DFT results

| Compound | Space group | Case | Functional | Remark | Result | experiment |
|---|---|---|---|---|---|---|
| rutile TiO2 | P42/mnm | - | SCAN | - | computed minimum direct band gap 2.221 eV | smallest direct gap 3.2 eV (rutile) |
| MgBe3S2Te2 | Amm2, no. 38 | - | DFT (r2SCAN) | - | wavenumber of the lowest-lying optical phonon at the Brillouin zone centre (negative if imaginary) 61.92 cm⁻¹ | - |
| TiP-type ZrAs | P63/mmc | at 2.5 GPa | DFT (r2SCAN) | - | unit cell dimension a 3.803 angstrom; lattice parameter c 12.83 angstrom; crystallographic density Dx 6.864 g cm⁻³; mean nearest-neighbor separation 2.689 angstrom; shortest Zr–X distance (X in the first shell) 2.658 angstrom; longest Zr bond length in the first coordination shell 2.783 angstrom | ZrAs (P63/mmc) at ambient pressure: a = 3.805 Å (powder X-ray diffraction) |
| gupeiite (triiron silicide) | - | -2.4% axial strain along [001] at fixed cross-section | hybrid DFT (HSE06) | - | near-Fermi-level density of states (DOS, window half-width ≈ 0.2 eV) 0.290 states/eV per atom; spin polarization near the Fermi level -18.53 %; maximum spin magnetic moment on a single atom 2.920 Bohr magnetons | unstrained Fe3Si (Fm-3m): ordered moment 1.2 μB (for Fe) |
| Zr2CuH2 | I4/mmm | - | hybrid DFT (HSE06) | doubtful: it relaxed to a cell whose proportions differ from the given one's by over 8% | atomic volume 12 Å3/atom | - |
| Zr4In | I4/m, no. 87 | - | DFT (r2SCAN) | - | atomic volume 23 Å3/atom | - |
| RbKLiTiOF5 | Imm2, no. 44 | - | DFT (r2SCAN) | - | direction-averaged hole mass mh (harmonic mean) 3.088 m_0 | - |
| V4SiC2P | P-6m2 | - | DFT-PBEsol | - | atomic volume 11 Å3/atom | - |
| SrBaO4 | C2/m | - | HSE06+BSE | - | ground-state direct-exciton binding energy 1.468 eV; n at 589 nm including e–h interaction 1.863 | - |
| NaTl2AlF6 | Fm-3m, no. 225 | - | DFT (r2SCAN) | - | atomic volume 14 Å3/atom | - |
| PtCoO2 delafossite | - | - | r2SCAN+SOC | - | atomic volume 10 Å3/atom | - |
| NbPt | Pmma | +1.6% uniaxial strain along [001], other dimensions held | hybrid DFT (HSE06) | without LO-TO splitting | ω_max(Γ) 206 cm⁻¹ | - |